Calculated properties

Within DFT-PBEsol, Ti<sub>4</sub>CoIrNi<sub>2</sub>Si<sub>4</sub> [Pm, No. 6] (remark: doubtful: it includes the strain energy of another functional's geometry) is found to have a heat of formation of -0.92 eV per atom.
NbSeTe [P-3m1, No. 164] was studied in DFT-r2SCAN, where its electronic DOS in a window of about ±0.2 eV centered on the Fermi energy equals 0.938 states/eV per atom.
The (110) surface of PbSn4Se5 [I4/mmm] (12.0 Å film) was studied in rVV10 (remark: doubtful: it includes the strain energy of another functional's geometry), where its surface energy equals 0.30 J/m^2.
Within DFT-PBE, a (001) slab of TiO<sub>2</sub> [Pnma, No. 62] (t<sub>film</sub> = 18.0 Å) (remark: doubtful: it includes the strain energy of another functional's geometry) is found to have a surface energy of 0.65 J/m^2. In experiments on TiO2 (rutile, P42/mnm), the mean surface energy is 2.2 J/m² (surface enthalpy).
The (11-20) surface of Hg2SeTe [R3m] (6.7 Å film) was studied in DFT-PBEsol, where its electron affinity equals 4.41 eV.
Within DFT-PBE, a (111) slab of fluorite-type CoSi<sub>2</sub> (t<sub>film</sub> = 9.2 Å) is found to have a workfunction of 5.07 eV. Experimentally, CoSi2 (Fm-3m) has a work function of 4.77 eV (photoemission in ultrahigh vacuum).
Within DFT-r2SCAN, C replacing N (C<sub>N</sub>) (site 1 of 8) in SiGe<sub>5</sub>N<sub>8</sub> [Pm, No. 6] (on 1 of 16 sublattice sites) is found to have a length of lattice vector a of 8.024 Å, a b-axis length of 3.047 Å, a unit-cell parameter c of 8.034 Å, an average distance from the impurity site to the 3 nearest atoms of 1.877 Å and a per-atom volume change ΔV/V<sub>0</sub> of 1.329 %.
Within DFT-PBE, the (11-20) surface of Zn2SSe [R3m] (5.8 Å film) is found to have a computed band gap E<sub>g</sub> of 2.41 eV.